{"formula": "α-tantalum hemicarbide", "observed": "formation enthalpy = -48.5 kcal/mol (298 K)", "xc": "optB88-vdW", "formation energy [eV/atom]": -0.62}
{"formula": "orthorhombic cesium metavanadate", "sg": "Pbcm", "xc": "LAK", "formation energy [eV/atom]": -2.61}
{"formula": "CuF", "sg": "F-43m", "xc": "PBE", "formation energy [eV/atom]": -0.78}
{"formula": "orthorhombic Na3VB6O13", "sg": "P212121", "xc": "LAK", "formation energy [eV/atom]": -2.54}
{"formula": "antifluorite magnesium plumbide", "observed": "formation enthalpy = -12.6 kcal/mol", "xc": "revTPSS", "formation energy [eV/atom]": -0.03}
{"formula": "GdScO3", "sg": "Pnma", "xc": "revPBE+D3", "formation energy [eV/atom]": -3.53}
{"formula": "pyrite-type silicon diarsenide", "observed": "SiAs2 (Pbam): formation enthalpy = -11.1 kJ/mol (298 K, direct synthesis drop calorimetry)", "xc": "PBEsol", "formation energy [eV/atom]": -0.02}
{"formula": "wurtz-stannite Cu2CdSiS4", "xc": "r²SCAN+D4", "formation energy [eV/atom]": -0.65}
{"formula": "sphene (calcium titanium silicate)", "sg": "C2/c", "observed": "CaTiSiO5 (sphene): formation enthalpy = -2596.6 kJ/mol (298.15 K)", "xc": "r²SCANh", "formation energy [eV/atom]": -3.35}
{"formula": "B2 YAu", "xc": "RPBE", "formation energy [eV/atom]": -0.86}
{"formula": "YAH (yttrium orthoaluminate)", "observed": "YAlO3 (perovskite, Pnma): formation enthalpy = -1813.4 kJ/mol (298 K)", "xc": "revPBE", "formation energy [eV/atom]": -3.06}
{"formula": "orthorhombic BaLa2In2S7", "sg": "Pbam", "xc": "rev-vdW-DF2", "formation energy [eV/atom]": -1.66}
{"formula": "antifluorite potassium telluride", "xc": "HSE06, corrected for spin-orbit coupling", "formation energy [eV/atom]": -1.14}
{"formula": "monoclinic calcium dialuminate", "sg": "C2/c", "observed": "formation enthalpy = -4026 kJ/mol (298 K, Barin's thermochemical tables)", "xc": "BLYP", "formation energy [eV/atom]": -3.31}
{"formula": "orthorhombic indium(III) telluride", "sg": "Imm2", "observed": "In2Te3 (F-43m): formation enthalpy = -191.7 kJ/mol", "xc": "vdW-DF2", "formation energy [eV/atom]": -0.32}
{"formula": "orthorhombic bismuth sulfide", "observed": "formation enthalpy = -34.2 kcal/mol (bismuthinite)", "xc": "LDA", "formation energy [eV/atom]": -0.41}